Compound & Space group & System & Method & Result & expt. \\
\hline
NaClF & I4/mmm & under biaxial strain of -0.8% in the (110) plane & PBEsol+D3(BJ) & theoretical minimum vertical band gap 2.051 eV & - \\
Cu2BiInSe4 & I-42m & - & MS2 & theoretical minimum vertical band gap 0.976 eV & - \\
AuNa2AsS4 & Pmn21 & - & mBJ & theoretical minimum vertical band gap 1.871 eV & - \\
Hf2GeSiO8 & P-4m2 & +0.5% biaxial strain in the (001) plane & DFT (LDA) & theoretical minimum vertical band gap 2.950 eV & - \\
SiGe & P-6m2 & +1.5% biaxial strain in the (10-10) plane & DFT-HSE06 & theoretical minimum vertical band gap 1.381 eV; total energy per atom referenced to zero strain 5.710 meV atom⁻¹; direction-averaged in-plane stress σ_ip (positive for tension) 2.904 GPa & - \\
lithium scandate (LiScO2) & R-3m & - & GW (G0W0@PBE) & theoretical minimum vertical band gap 5.355 eV & - \\
BaCaAl4Se4Te4 & C222 & - & HSE12 & theoretical minimum vertical band gap 3.594 eV; 50th-percentile optical transition energy 6.300 eV & - \\
LuS2 & P21/c & - & r2SCANh & theoretical minimum vertical band gap 2.144 eV & - \\
zirconium trisulfide (ZrS3) & Cmcm & [001] axis strained by +1.5%, remaining dimensions unchanged & HSE06+D3 & theoretical minimum vertical band gap 1.978 eV; harmonic mean of the directional hole effective masses 0.985 m_e; total energy per atom referenced to zero strain 2.063 meV atom⁻¹; axial stress under uniaxial loading (tensile positive) 2.158 GPa & unstrained ZrS3 (P21/m): hole mass = 0.49 m_e (along a, nano-ARPES); unstrained ZrS3 (ZrSe3 type, P21/m): smallest direct gap = 2.57 eV (single crystal, E perpendicular to b, optical absorption) \\
C6H14N2 & P21/c & under biaxial strain of +1.5% in the (001) plane & TM & theoretical minimum vertical band gap 4.503 eV & - \\
Mg2RuH6 & Fm-3m & -2% uniaxial strain along [111] & B1WC & theoretical minimum vertical band gap 4.413 eV & - \\
KLuO2 & R-3m & - & DFT-PBEsol & theoretical minimum vertical band gap 3.646 eV & - \\
RbYIn2Br6 & R3 & under biaxial strain of -0.8% in the (10-10) plane & optB88-vdW & theoretical minimum vertical band gap 3.350 eV & - \\
BF2 & P21/c & at 1 GPa & mBEEF & theoretical minimum vertical band gap 5.577 eV & - \\
Ba2ZnS3 & Pnma & - & evGW0@r2SCAN & theoretical minimum vertical band gap 3.358 eV & band gap = 3.18 eV (powder, optical absorption spectrum) \\
InGa7Se7S & P3m1 & - & r2SCAN+D3(BJ) & theoretical minimum vertical band gap 1.342 eV & - \\
LiAgGa2Se4 & I-4 & - & HISS & theoretical minimum vertical band gap 2.829 eV; harmonic mean of the directional hole effective masses 0.504 m_e; Voigt–Reuss–Hill shear modulus 21.14 GPa; Hill Young's modulus E_H 55.50 GPa; c11 68.99 GPa; c12 36.64 GPa & Li0.5Ag0.5GaSe2 (alloy, I-42d): band gap = 2.2 eV \\
cubic silver tantalate & - & at the lattice parameters of KTaO3 & DFT-HSE06 & theoretical minimum vertical band gap 3.651 eV; harmonic mean of the directional hole effective masses 1.540 m_e; Voigt–Reuss–Hill shear modulus 101.4 GPa; Hill Young's modulus E_H 261.3 GPa; c11 423.8 GPa; c12 97.02 GPa & - \\
Al2STe2 & Imm2 & - & r2SCAN+D3(BJ) & theoretical minimum vertical band gap 2.943 eV & - \\
Ba2HfZrF12 & C222 & - & DFT-r2SCAN & theoretical minimum vertical band gap 7.203 eV & - \\
SrCaPb & Pnma & +1.2% shear strain between [010] and [001] & r2SCANh & theoretical minimum vertical band gap 0.933 eV & - \\
ZnWO4 & P-1 & - & DFT-HSE06 & theoretical minimum vertical band gap 4.352 eV & - \\
Be2Zn5S5Se2 & R3m & - & DFT-HSE06 & theoretical minimum vertical band gap 3.124 eV & - \\
PdS2F6 & P-1 & - & DFT (LDA) & theoretical minimum vertical band gap 1.728 eV & - \\
LiLuCl4 & I41/a & under biaxial strain of -1.2% in the (100) plane & DFT-PBEsol & theoretical minimum vertical band gap 4.503 eV & - \\
CdGeCl4 & C2/m & at the lattice parameters of CdGeBr4 & DD-PBE0 & theoretical minimum vertical band gap 5.246 eV & - \\
ordered Hf0.75Zr0.25S2 & R-3m & - & SCAN0 & theoretical minimum vertical band gap 2.699 eV & - \\
silver tetrachloroaurate (AgAuCl4) & C2/m & - & PBE0-1/3 & theoretical minimum vertical band gap 3.374 eV; 50th-percentile optical transition energy 9.370 eV & - \\
Mg2HfO4 & C2/m & - & CAM-B3LYP & theoretical minimum vertical band gap 8.728 eV; 50th-percentile optical transition energy 15.23 eV & - \\
K2AgAuSe2 & C2/m & - & DSH & theoretical minimum vertical band gap 3.823 eV & - \\
zinc cyanamide (ZnCN2) & R-3m & - & TASK & theoretical minimum vertical band gap 4.946 eV & - \\
W2Mo2SeTe7 & P3m1 & [1-100] axis strained by +2%, remaining dimensions unchanged & rev-vdW-DF2 & theoretical minimum vertical band gap 0.509 eV & - \\